Task: estimate the PBE result for BeLiP [P4/nmm] (+1% biaxial strain in the (001) plane).
Answer: mean atomic volume 13.2 Å3/atom
Experimentally, unstrained BeLiP (P4/nmm) has a volume of 13.15 Å³/atom (diffraction).

Q: What does PET-OMat-S (machine-learned potential) give for S5SeZn6 [P-4m2] (+4.5% uniaxial strain along [110])?
A: The energy relative to the unstrained structure is 7.806 meV per atom and the uniaxial stress (tension positive) is 2.733 GPa.

Task: estimate the PBE+U result for CoV2O5 [Cc].
Answer: maximum local spin moment 2.680 Bohr magnetons

Q: What does PBE give for O6Sr2VZr [P4/mmm] (+1.5% biaxial strain in the (001) plane)?
A: The mean atomic volume is 13.3 Å3/atom.

Q: What does PET-MAD-S 1.6 (machine-learned potential) give for CuTa [Cmcm] (remark: doubtful: it relaxed to a cell whose proportions differ from the given one's by over 8%)?
A: The K0 is 176 GPa.

Task: estimate the PBE result for InGaZnO4 [R3m].
Answer: conduction-band effective mass 0.18 mₑ
In experiments on InGaZnO4 (R-3m), the electron mass is 0.2 m_e (Seebeck coefficient against carrier density).

Task: estimate the PET-OMat-S (machine-learned potential) result for O4TiZr [P2/c] (remark: without LO-TO splitting).
Answer: highest Γ-point phonon frequency 778 cm-1
Measurements on O4TiZr (zirconium titanate, Zr/Ti disordered, Pbcn) find a highest zone-centre phonon of 790 cm⁻¹ (powder, Raman spectroscopy).

Task: estimate the MS2 result for Cu [Fm-3m].
Answer: mean atomic volume 11.2 Å3/atom
In experiments on Cu (Fm-3m), the volume is 11.60 Å³/atom (diffraction).

Q: What does PBEsol give for L21 GaMnNi2 (+0.75% uniaxial strain along [111])?
A: The lattice parameter a is 5.722 angstrom, the density is 8.581 g cm⁻³, the mean nearest-neighbour distance is 2.473 angstrom, the shortest center-to-vertex distance in the Ni coordination polyhedron is 2.472 angstrom, the maximum first-shell Ni–neighbour separation r_max is 2.494 angstrom and the mean transverse normal strain is -0.163 %.
In the lab, unstrained GaMnNi2 (L21, Fm-3m) shows a density of 8.13 g/cm³ (293 K, X-ray density from cell 5.827 A, X-ray diffraction). In the lab, unstrained GaMnNi2 (L2_1, Fm-3m) shows a = 5.825 Å (298 K).

Q: What does PBE give for NiAs-type CrSb?
A: The net spin moment is 1.31 μB per atom.

Q: What does SCAN give for MgO2Zn [R-3m]?
A: The calculated E_gap is 3.05 eV.
In experiments on Mg0.5Zn0.5O (alloy), the band gap is 4.5 eV (film, metastable solid solution).

Task: estimate the SevenNet-l3i5 (machine-learned potential) result for Y2Sc3AlN6 [P3m1].
Answer: Voigt–Reuss–Hill shear modulus 104.8 GPa, Young's modulus (Voigt–Reuss–Hill average) 263.5 GPa, elastic modulus C11 314.3 GPa, elastic modulus C12 123.6 GPa, elastic modulus C13 96.74 GPa and elastic modulus C33 364.9 GPa

Task: estimate the GLLB-SC result for Mg2Pb2SeTe3 [Fmm2] (remark: doubtful).
Answer: hole effective mass (harmonic mean over directions) 0.614 mₑ

Task: estimate the PBE result for NbHfO4 [Cmmm].
Answer: Debye temperature derived from elastic moduli 495.8 K

Task: estimate the r²SCAN+rVV10 result for Nb3O8W [Cmmm] (remark: doubtful: it includes the strain energy of another functional's geometry).
Answer: E_form -2.64 eV per atom

Task: estimate the PBE result for Cu2In2NiPd [P-6m2].
Answer: E_form -0.10 eV per atom

Q: What does PBEsol+D3(BJ) give for NaCl-type AgCl (+0.5% biaxial strain in the (001) plane)?
A: The conduction-band effective mass is 0.25 mₑ.
Experiment gives unstrained AgCl (Fm-3m) an electron mass of 0.43 m_e.

Q: What does MACE-MPA-0 (machine-learned potential) give for Al4MnTe8Zn [C2] (+1% biaxial strain in the (001) plane)?
A: The mean atomic volume is 32.4 Å3/atom.

Task: estimate the PET-OMat-S (machine-learned potential) result for AsGa4Sb3 [P-43m].
Answer: lowest ω_opt(Γ) (< 0 if imaginary) 54.49 cm-1

Q: What does WC give for GaO3Sc [R32]?
A: The calculated E_gap is 3.84 eV.

Q: What does PBEsol give for LaMg7 [P4/mmm] (+2% biaxial strain in the (001) plane, other dimensions held)?
A: The Fermi-level density of states is 0.557 states/eV per atom, the energy relative to the unstrained structure is 5.022 meV per atom and the average in-plane normal stress (+ tensile, − compressive) is 1.546 GPa.

Task: estimate the r²SCAN+rVV10 result for GeOs [P213] (+1.6% biaxial strain in the (111) plane, other dimensions held).
Answer: calculated lowest direct band-gap energy E_dir 0.449 eV

Task: estimate the PBE+D3(BJ) result for GaLi2SbZn2 [Pm] (-3.6% biaxial strain in the (001) plane).
Answer: DOS near EF (about ±0.4 eV) 0.157 states/eV per atom

Q: What does SevenNet-0 (machine-learned potential) give for α-Cl9Cs3Sb2 [P321] (at 6 GPa)?
A: The mean atomic volume is 27.1 Å3/atom.
When Cl9Cs3Sb2 (P321) at ambient pressure is measured, the volume is 33.68 Å³/atom (diffraction).

Q: What does PBE give for S6SnSr2Ti [P-3m1] (remark: doubtful: it includes the strain energy of another functional's geometry)?
A: The E_form is -1.20 eV per atom.

Q: What does r2SCAN give for Si3TiV4 [I4/mcm] (remark: doubtful: the average over energy may be far from the value at the Fermi level itself, and can even change the other way)?
A: The DOS near EF (about ±0.4 eV) is 0.764 states/eV per atom.

Q: What does SevenNet-0 (machine-learned potential) give for rutile F2Mg [P42/mnm] (remark: without LO-TO splitting)?
A: The highest Γ-point phonon frequency is 467 cm-1.
Measurements on it find a highest zone-centre phonon of 515 cm⁻¹ (polarized Raman scattering at room temperature).

Q: What does PBE give for NaNbO3 [Pm] (remark: doubtful: it includes the strain energy of another functional's geometry)?
A: The total energy with respect to the Pm-3m structure is -9.24 meV per atom.

Task: estimate the PBEsol result for NbO2 [I41/amd] (-1.5% biaxial strain in the (001) plane).
Answer: DOS near EF (about ±0.2 eV) 0.221 states/eV per atom, energy relative to the unstrained structure 13.24 meV per atom and average in-plane normal stress (+ tensile, − compressive) -12.20 GPa

Task: estimate the LDA result for a sheet of GeSe (+2.4% uniaxial strain along a shortest lattice vector).
Answer: calculated E_gap 0.83 eV

Q: What does MACE-MPA-0 (machine-learned potential) give for Ge2SiSn [P3m1]?
A: The mean atomic volume is 25.4 Å3/atom.

Task: estimate the r²SCAN+rVV10 result for FeGe2 [Fmmm] (at 20 GPa).
Answer: net spin moment 0.00 μB per atom